Simulation summary

| Compound | Space group | System | expt. | Method | Remark | Result |
|---|---|---|---|---|---|---|
| NaAgAu2Se2 | C2/m | - | - | DFT-r2SCAN | - | CBM effective mass 0.36 m₀ |
| 10H-SiC | P3m1 | +0.5% biaxial strain parallel to (10$\bar{1}$0) | unstrained SiC (P3m1): volume = 10.34 Å³/atom (diffraction) | DFT-r2SCAN | - | average volume per atom 10 Å³/atom |
| MnCo$_5$Pt$_2$ | I4/mmm | - | - | DFT-HSE06 | - | magnetization M 1.9 Bohr magnetons per atom |
| Mg$_2$PbSiAs$_4$ | I$\bar{4}$ | - | - | DFT-PBEsol | - | lowest optical-branch frequency at the BZ center (negative for an imaginary mode) 53.22 cm-1 |
| KHCl$_2$ | C2/c | - | - | DFT-r2SCAN | - | crystal density 1.725 g/cm^3; average nearest-neighbour interatomic distance 1.883 Å; lattice parameter a 10.21 Å; b 5.244 Å; lattice constant c 8.934 Å; lattice parameter β (conventional cell) 116.6 deg |
| Ag$_2$GaBO$_4$ | I$\bar{4}$ | +0.75% biaxial strain parallel to (001) | - | DFT-HSE06 | - | strain along the (001) plane normal -1.181 % |
| PtNiGa | P6$_3$/mmc | - | - | MACE-MPA-0 (machine-learned potential) | - | average volume per atom 14 Å³/atom |
| CdScAlSe3Te | P1 | - | - | DFT-r2SCAN | - | heat of formation -1.1 eV/atom |
| LiCa$_2$PSe | P4/mmm | - | - | DFT-PBEsol | - | maximum zone-centre vibrational frequency of the computational cell 717.8 cm-1 |
| Cu9SnRh2 | Immm | - | - | DFT-r2SCAN | - | crystal density 9.754 g/cm^3; average nearest-neighbour interatomic distance 2.541 Å; lattice parameter a 3.795 Å; b 7.363 Å; lattice constant c 10.92 Å; average nearest-neighbor distance around Sn (CN = 12) 2.667 Å |
| GaAl$_3$N$_2$As$_2$ | P3m1 | - | - | DFT-r2SCAN | - | crystal density 4.186 g/cm^3; average nearest-neighbour interatomic distance 2.092 Å; lattice parameter a 3.576 Å; lattice constant c 11.77 Å; mean distance d$_{avg}$ of the 4 nearest atoms from the As site 2.357 Å |
| Li3BiS4 | I-42m | - | - | r²SCAN+SOC | - | heat of formation -0.8 eV/atom |
| VCrO2 | R-3m | on the lattice of VMoO2 | - | SevenNet-l3i5 (machine-learned potential) | without LO-TO splitting | ω$_{max}$(Γ) 842 cm-1 |
| PtIr3 | Cmmm | - | - | PET-MAD-S 1.6 (machine-learned potential) | - | heat of formation 0.1 eV/atom |
| Rb2SeI6 | Fm-3m | - | - | DFT-HSE06 | - | heat of formation -0.8 eV/atom |
| AuPt$_2$Zn | P4/mmm | - | - | DFT-PBEsol | - | elastic Debye temperature θ$_D$ 250.1 K |
| NbMnCoGa | F-43m | - | - | DFT (LDA) | - | calculated energy gap 0.0 eV |
| Ti$_2$PtAl$_3$ | Cmmm | - | - | LDA (VWN) | - | electronic DOS in a window of about ±0.2 eV centered on the Fermi energy 0.687 states/eV per atom |
| AlNbO$_4$ | P2/c | - | - | DFT-r2SCAN | - | B$_0$ 221 GPa |
| BeZn4S3Te2 | R3m | -1% biaxial strain in the (10-10) plane | - | DFT-PBEsol | - | calculated energy gap 0.4 eV |
| Zn2Hg2SeS3 | P1 | - | - | DFT-HSE06 | - | crystal density 6.235 g/cm^3; average nearest-neighbour interatomic distance 2.391 Å; lattice parameter a 3.919 Å; b 6.403 Å; lattice constant c 7.644 Å; mean distance d$_{avg}$ of the 4 nearest atoms from the Hg site 2.698 Å |
| NaLiTe | P4/nmm | - | - | DFT (LDA) | - | CBM effective mass 0.44 m₀ |
| Zr$_4$AuSnC$_2$ | P$\bar{6}$m2 | - | - | MACE-MPA-0 (machine-learned potential) | - | B$_0$ 148 GPa |
| BaZrV$_2$O$_8$ | P$\bar{3}$m1 | - | - | DFT-r2SCAN | - | CBM effective mass 1.13 m₀ |
| MgZn3Se4 | R3m | - | - | DFT (LDA) | - | average volume per atom 23 Å³/atom |
| Sc$_2$InYN$_4$ | P2/m | - | - | DFT-r2SCAN | - | average volume per atom 13 Å³/atom |
| Sc$_3$ZrO | Pm$\bar{3}$m | - | - | DFT-r2SCAN | - | crystal density 4.327 g/cm^3; average nearest-neighbour interatomic distance 2.452 Å; lattice parameter a 4.529 Å; mean distance d$_{avg}$ of the 2 nearest atoms from the Sc site 2.265 Å |
| MgCd$_3$Zn$_3$Se$_7$ | R3m | - | - | PET-OMat-S (machine-learned potential) | without LO-TO splitting | ω$_{max}$(Γ) 301 cm-1 |
| Nb$_2$WMo | P4mm | - | - | DFT-HSE06 | - | calculated energy gap 0.0 eV |
| LaMnFeSn$_2$ | I$\bar{4}$m2 | - | - | DFT-r2SCAN | not the ground state | lowest optical-branch frequency at the BZ center (negative for an imaginary mode) -37.63 cm-1 |
| SrMgSi | P4$_2$/mmc | - | - | DFT-r2SCAN | - | average volume per atom 30 Å³/atom |
| PtCu$_2$Zn$_3$ | P4/mmm | - | - | DFT (LDA) | - | electronic DOS in a window of about ±0.2 eV centered on the Fermi energy 0.283 states/eV per atom |